First-principles data

CuIn2PS2 in I-4m2 | PBE+D3(BJ) | cell volume per atom: 22.7 Å³ per atom
L12 Fe₃Ge, under uniaxial strain of -1.5% in the [110] direction | DFT (PBEsol) | cell volume per atom: 11.6 Å³ per atom; vs observed: unstrained Fe3Ge (P63/mmc): volume 12.21 Å³/atom (diffraction)
ordered Si₀.₅Ge₀.₅ in #156, +2% biaxial strain parallel to (101̄0) | PET-MAD-S 1.6 (machine-learned potential) | cell volume per atom: 22.1 Å³ per atom
rhombohedral bismuth | vdW-DF | cell volume per atom: 41.0 Å³ per atom; vs observed: volume 35.38 Å³/atom (diffraction)
niobium nitride (NbN) in #186 | optB88-vdW | cell volume per atom: 13.3 Å³ per atom; vs observed: NbN (Fm-3m): volume 10.52 Å³/atom (diffraction)
Fe₅CoB₆ in #38, +3.6% biaxial strain parallel to (100) | PET-OMat-S (machine-learned potential) | cell volume per atom: 8.3 Å³ per atom
Ti₂CuAl in #123, -1% biaxial strain parallel to (001) | EAM (force field) | cell volume per atom: 16.0 Å³ per atom
InGaAl₃P₅ in #44, -1.2% biaxial strain parallel to (010) | PET-OMat-S (machine-learned potential) | cell volume per atom: 21.5 Å³ per atom
TiWAl4 in Amm2, +2% uniaxial strain along [001] | DFT (PBEsol) | cell volume per atom: 15.3 Å³ per atom
Ti₂IrNiSi₂ in #31 | DFT (PBEsol) | cell volume per atom: 13.6 Å³ per atom
BaSrZr₂O₆ in #123 | PET-OMat-S (machine-learned potential) | cell volume per atom: 14.9 Å³ per atom
ordered Cd₀.₈Hg₀.₂S in #119 | TPSS | cell volume per atom: 26.3 Å³ per atom
ScInAl2N4 in Aem2 | PET-OMat-S (machine-learned potential) | cell volume per atom: 12.8 Å³ per atom
In4N2PAs in I-42m | r2SCAN meta-GGA | cell volume per atom: 20.8 Å³ per atom
ordered Zr₀.₅Ti₀.₅O₂ in #8, under uniaxial strain of -1.6% in the [010] direction | PET-OMAD-S (machine-learned potential) | cell volume per atom: 13.2 Å³ per atom
HfZrSe₃Te in #156, -0.5% biaxial strain parallel to (0001) | rev-vdW-DF2 | cell volume per atom: 26.0 Å³ per atom
Sn₃Ge₄Si₅ in #156, -0.5% biaxial strain parallel to (0001) | DFT (PBEsol) | cell volume per atom: 24.1 Å³ per atom
monoclinic aluminum niobate, under uniaxial strain of +2.4% in the [100] direction | revPBE | cell volume per atom: 12.4 Å³ per atom
CoCuAl5 in Cm, +2.4% uniaxial strain along [010] | DFT-LDA | cell volume per atom: 13.8 Å³ per atom
Cd3P2 in Ia-3 | DFT (PBEsol) | cell volume per atom: 23.1 Å³ per atom; vs observed: Cd3P2 (Pn-3m): volume 22.25 Å³/atom (diffraction)
PdReTe4 in P-3m1, at 3 GPa | rev-vdW-DF2 | cell volume per atom: 24.0 Å³ per atom
lanthanum niobate (LaNbO₄) in #26 | DFT (PBE) | cell volume per atom: 14.0 Å³ per atom; vs observed: LaNbO4 (C2/c): volume 13.85 Å³/atom (diffraction)
sodium manganese silicate (Na₂MnSiO₄) in #31 | PBE+U | cell volume per atom: 13.5 Å³ per atom
3C-silicon carbide in #216, -3% biaxial strain parallel to (111) | GFN1-xTB (tight binding) | cell volume per atom: 10.7 Å³ per atom; vs observed: unstrained SiC (F-43m): volume 10.35 Å³/atom (diffraction)
ordered Sn₀.₂₅Ge₀.₇₅ in #160, +2% biaxial strain parallel to (112̄0) | GFN1-xTB (tight binding) | cell volume per atom: 26.8 Å³ per atom
potassium manganese fluoride (KMnF₃) in #74 | PBE+U | cell volume per atom: 15.3 Å³ per atom; vs observed: KMnF3 (Pm-3m): volume 14.66 Å³/atom (190 K, diffraction)
Na₂ReMoO₆ in #148 | SevenNet-0 (machine-learned potential) | cell volume per atom: 12.0 Å³ per atom
Mg₃Cu₂O₄Cl₂ in #139, under an applied pressure of 12 GPa | PET-OMAD-S (machine-learned potential) | cell volume per atom: 11.1 Å³ per atom
barium iron niobate (Ba₂FeNbO₆) in #225 | DFT (PBEsol) | cell volume per atom: 13.1 Å³ per atom
W₂Mo₂S₇Se in #6 | rev-vdW-DF2 | cell volume per atom: 18.5 Å³ per atom
thallium bismuth sulfide (TlBiS₂) in #166, under an applied pressure of 0.5 GPa | BLYP | cell volume per atom: 29.6 Å³ per atom; vs observed: TlBiS2 (R-3m) at ambient pressure: volume 26.59 Å³/atom (295 K, diffraction)
GdPtHgZn in #216 | PET-OMat-S (machine-learned potential) | cell volume per atom: 20.6 Å³ per atom